First-principles data

DFT (PBEsol) predicts that the (010) surface of MgCd₃S₂Se₂ (No. 8) (8.4 Å film) has an electron affinity of 4.18 eV.
DFT (PBE) gives Cs₂Sn₄Cl₅Br₅ (No. 8) a lattice constant a of 12.07 Å, a lattice constant b of 15.78 Å, a lattice constant c of 8.514 Å, a density of 3.804 g/cm³, a mean distance to the nearest neighbour of 2.830 Å and a β of the conventional cell of 134.8 °.
optB88-vdW predicts that the (001) surface of CrB-type CaSi (Cmcm) (11.7 Å film) (remark: doubtful) has a density of states within about 0.2 eV of the Fermi level of 0.221 states/eV per atom.
DFT (PBEsol) gives ZrSiC₂ (No. 160) a lattice constant a of 3.286 Å and a lattice constant c of 16.86 Å.
r2SCAN meta-GGA predicts that the neutral N vacancy (site 2 of 8) in Si₃Ge₃N₈ (No. 6) (28-atom cell) has a net spin moment of the cell of 1 μB and a largest spin moment on one atom of 0.218 μB.
DFT (PBE) predicts that GaPb₃ (No. 194) has a density of states within about 0.4 eV of the Fermi level of 0.560 states/eV per atom.
RPBE gives the (110) surface of TiTaSi4 (F222) (8.3 Å film) a work function of 4.09 eV.
r2SCAN+D3(BJ)-ATM predicts that the neutral Ga vacancy (next to 4 As) in Ga₂AsSb (No. 160) (32-atom cell, from the pure elements) (remark: doubtful: it includes the strain energy of another functional's geometry) has a formation energy of 3.30 eV.
rSCAN gives YAlO₃ (No. 155) (remark: doubtful: it includes the strain energy of another functional's geometry) a formation energy of -3.45 eV/atom. When YAlO3 (perovskite, Pnma) is measured, the formation enthalpy is -1813.4 kJ/mol (298 K).
PBE+D3 gives As replacing Sn in GeSiCSn (No. 156) (1 in 9) (remark: doubtful: it includes the strain energy of another functional's geometry) a substitution energy of 1.33 eV.
rigid-ion Morse (force field) gives SnSiO₄ (No. 30) (remark: doubtful: it relaxed to a cell whose proportions differ from the given one's by over 8%) a shear modulus (Hill average) of 106.7 GPa, a Young's modulus (Hill average) of 266.2 GPa, a highest zone-centre vibration of the computed cell of 956.6 cm⁻¹, a Poisson's ratio (Hill average) of 0.247, a longitudinal speed of sound in a polycrystal of 7.572 km/s and a transverse speed of sound in a polycrystal of 4.387 km/s.
DFT (PBE) predicts that PbSnSTe (No. 160) has a lattice constant a of 4.388 Å, a lattice constant c of 21.60 Å, a density of 6.716 g/cm³, a mean distance to the nearest neighbour of 3.020 Å and a shortest distance between two atoms of 2.959 Å.
DFT (PBEsol) gives the (112̄0) surface of AlB2-type ScB₂ (No. 191) (4.7 Å film) a density of states within about 0.2 eV of the Fermi level of 0.672 states/eV per atom.
PET-OMat-S (machine-learned potential) predicts that Sr2PtAgAs2 (P-6m2) has a bulk modulus of 59 GPa.
DFT (PBEsol) predicts that In replacing Ge in ZrGeO₄ (No. 125) (1 in 4) has a net spin moment of the cell of 1 μB and a largest spin moment on one atom of 0.093 μB.
GLLB-SC gives a sheet of HfZrTiS₆ (No. 146) (1 layer) a calculated smallest direct gap of 2.092 eV.
DFT (PBE) predicts that Y substituting for Sc in LiSc2Ga2 (P4/mbm) (1 in 12) has a substitution energy of -0.03 eV.
RPBE predicts that CsO (No. 71) has a volume of 29.9 Å³/atom. Experimentally, CsO (Immm) has a volume of 26.11 Å³/atom (diffraction).
HSE06@PBE predicts that a sheet of BN (No. 187) (1 layer) has a calculated band gap of 5.65 eV. In experiments on BN (P-6m2), the optical gap is 5.83 eV (film, 1 layer, UV-vis absorption).
DFT (PBE) gives RuCoAl₂ (No. 123) (remark: doubtful: it includes the strain energy of another functional's geometry) a formation energy of -0.61 eV/atom.
r2SCAN meta-GGA predicts that the (110) surface of orthorhombic tridymite (SiO₂) (No. 20) (13.1 Å film) (remark: doubtful: it includes the strain energy of another functional's geometry) has a surface energy of 1.98 J/m2. In the lab, SiO2 (amorphous) shows a mean surface energy of 0.26 J/m² (296 K, total surface energy, anhydrous, heat of solution).
r2SCAN meta-GGA predicts that the (001) surface of B20 NiSi (P213) (4.5 Å film) has a density of states within about 0.2 eV of the Fermi level of 0.371 states/eV per atom.
DFT (PBEsol) predicts that a neutral Cd-on-Ga antisite in CdZnGa₄O₈ (No. 216) (28-atom cell) (remark: doubtful: the moment doesn't fit the electron count, so bands are partly filled on this k-mesh) has a calculated widest gap near the Fermi level of 1.360 eV and a calculated gap between filled and empty levels of 0.000 eV.
PET-OMat-S (machine-learned potential) predicts that the (112̄0) surface of B₂NP (No. 160) (10.1 Å film) has a surface energy of 0.35 J/m2.